Computed values

At the r2SCAN+rVV10 level, KZnScCl$_{6}$ (P$\bar{3}$1c, #163) shows a modulus of the zinc nuclear quadrupole coupling e²Qq/h of 0.675 MHz, a highest-frequency Zn NQR line of 0.202 MHz, a zz component of the Sc electric-field-gradient tensor in its principal axis system of 0.119 ×10²¹ V/m², an asymmetry parameter of the electric field gradient at Sc of 0.00, a modulus of the scandium nuclear quadrupole coupling e²Qq/h of 0.636 MHz and a highest-frequency Sc NQR line of 0.136 MHz.
At the r2SCAN+U level, Fe$_{2}$(PO$_{4}$)Cl (C2/c, #15) shows an avg. Bader vol. (Fe) of 10.4 Å³, an avg. Bader vol. (P) of 2.8 Å³, an avg. Bader vol. (O) of 14.7 Å³ and an avg. Bader vol. (Cl) of 26.5 Å³.
According to r2SCAN meta-GGA, Ba$_{2}$RhIrIn$_{4}$ (Amm2, #38) has a ΔH$_{f}$ of -0.55 eV atom⁻¹.
According to r2SCAN meta-GGA, ZrGeAs (P4/nmm, #129) (remark: metallic, and in good metals electrons carry most of the heat) has a Pugh's ductility index (B/G) of 1.70, a longitudinal speed of sound of 5.47 km/s, a shear wave velocity of 3.14 km/s, a Debye velocity of 3.49 km/s, a Θ$_{D}$ of 390 K and a minimum lattice contribution to the thermal conductivity of 0.92 W m-1 K-1.
At the r2SCAN+U level, Cu$_{2}$MgMn$_{4}$(PO$_{4}$)$_{6}$ (P1, #1) shows an n-type DOS effective mass of 2.6 m₀, a N$_{c}$ at room temperature of 1.1e+20 cm^-3, an E(next same-spin CB) − E(lowest CB) of 0.13 eV, an E$_{CBM}$(opposite spin) − E$_{CBM}$ of 2.48 eV, a valence-band hole effective mass of 7.4 m₀ and a valence-band density-of-states effective mass of 4.4 m₀.
According to r2SCAN meta-GGA, CaLaIn$_{4}$ (F$\bar{4}$3m, #216) has an absorption cross section per particle volume (C$_{abs}$/V) for a small sphere immersed in water, 400 to 700 nm of 14 μm²/μm³ and an absorption cross section per particle volume (C$_{abs}$/V) for a small sphere immersed in water, 700 to 1350 nm of 4.2 μm²/μm³.
According to r2SCAN meta-GGA, AuGeS (Amm2, #38) has a 5d-projected local density of states at the Fermi level per eV per gold atom of 0.17, a 4s-projected local density of states at the Fermi level per eV per germanium atom of 0.18, a 4p-projected local density of states at the Fermi level per eV per germanium atom of 0.32 and a 3p-projected local density of states at the Fermi level per eV per sulfur atom of 0.23.
In the lab, C8H8O4F2 (P-1) shows a volume of 9.92 Å³/atom (301 K, diffraction). According to r2SCAN+rVV10, C$_{8}$H$_{8}$O$_{4}$F$_{2}$ (P$\bar{1}$, #2) has a volume of 8.9 Å³ per atom.